Compound	Symmetry	System	Functional	Computed band gap Eg [eV]	experiment
YScInN3	P3m1	+1.6% biaxial strain in the (10-10) plane	GW (G0W0@PBE)	1.9	-
NaCl-type NaH	-	+2% biaxial strain in the (001) plane, other dimensions held	GW (G0W0@PBEsol)	5.8	-
WSnMo2Te8	P3m1	-	HSE06	0.0	-
Sn2HfRuO6	Fm-3m	-	WC	0.0	-
Al2TaNbO8	Cm	+0.75% biaxial strain in the (001) plane	HSE06@PBE	5.6	-
In3AlN3As	Pmmm	-	PBE	0.0	-
MnNiAs	P-62m	at 6 GPa	PBEsol	0.0	-
BaNiSTe	Pmm2	-	WC	0.0	-
InGa2AlAs4	R3m	on the lattice of InGa2AlP4	PBE0+D3(BJ)	1.9	-
MoAg	Cmmm	+1.2% uniaxial strain along [100]	LDA	0.0	-
1T-PdTe2	-	+3.38% shear strain between [1-100] and [0001]	WC	0.0	unstrained PdTe2 (C6, P-3m1): band gap 0 eV (a metal, no gap)
BaSrHf2O6	P4/mmm	-	PBE	3.7	-
GeSi2N4	Imma	-	WC	1.8	-
NaH6TeO6F	R3	-2.4% uniaxial strain along [0001]	HSE06@PBE	5.5	-
YNbO4	Cmmm	at 12 GPa	revPBE	2.5	YNbO4 (monoclinic fergusonite, C2/c) at ambient pressure: band gap 4.56 eV (powder, 300 K, diffuse reflectance)
Al2AsBi	P-4m2	-	B3LYP	1.0	-